Calculated properties

ruthenium aluminum germanide (Ru₄Al₃Ge) [#229]
functional: LAK
calculated band gap: 0.00 eV

ordered Hf₁.₅Zr₀.₅SnC [#156]
functional: DFT-HSE06
calculated band gap: 0.00 eV

ordered In₀.₄Al₀.₆P₀.₂As₀.₈ [#119], at p = 6 GPa
functional: CAM-B3LYP
calculated band gap: 4.56 eV

In5ScN6 [P31m]
functional: DFT (LDA)
calculated band gap: 0.68 eV

Nb-Sn compound NbSn₂ [#139]
functional: DFT-r2SCAN
calculated band gap: 0.00 eV
lab value: NbSn2 (Fddd): band gap = 0 eV (a metal, no gap)

In₃AlN₃Sb [#156], at the lattice parameters of In₃AlN₃As
functional: HISS
calculated band gap: 0.00 eV

SrBaMgPAs [#36]
functional: DFT-HSE06
calculated band gap: 1.63 eV

MgB₂GeO₆ [#148]
functional: B1WC
calculated band gap: 6.28 eV

Ta-Au-Mg compound Ta₂AuMg [#123], at the lattice parameters of Ta₂AuAl
functional: HSEsol
calculated band gap: 0.00 eV

RbCdYBr3Cl3 [P1]
functional: optB88-vdW
remark: doubtful: it relaxed to a cell whose proportions differ from the given one's by over 8%
calculated band gap: 3.32 eV

tantalum gallium carbide (Ta₃GaC₂) [#194]
functional: DFT-PBEsol
calculated band gap: 0.00 eV

hafnium tungsten selenide (HfWSe₄) [#12]
functional: r2SCAN+rVV10
calculated band gap: 0.00 eV

NaSbTe2 [P4mm]
functional: sX-LDA
remark: doubtful: the gap is so narrow that the bands may be crossed or inverted
calculated band gap: 0.10 eV
lab value: NaSbTe2 (alloy, Fm-3m): band gap = 0.47 eV

Cu₂SiS₃ [#36], uniaxial [100] strain of +2%
functional: SG4
calculated band gap: 1.27 eV
lab value: unstrained Cu2SiS3 (Cc): band gap = 2.56 eV (powder)

beta-bismuth(III) arsenate
functional: evGW@r2SCAN
calculated band gap: 5.17 eV

BeZnSn2As4 [I-4], on the lattice of BeCdSn2As4
functional: DFT-HSE06
calculated band gap: 0.89 eV